| Crystal | Space group | Case | experimental value | Method | Cell volume per atom [Å³/atom] |
|---|---|---|---|---|---|
| C$_{16}$H$_4$Cl$_4$N$_4$ | P-1, #2 | -0.5% (010) biaxial strain | unstrained C16H4Cl4N4 (P-1): volume 12.89 Å³/atom (296 K, diffraction) | rVV10 | 12.4 |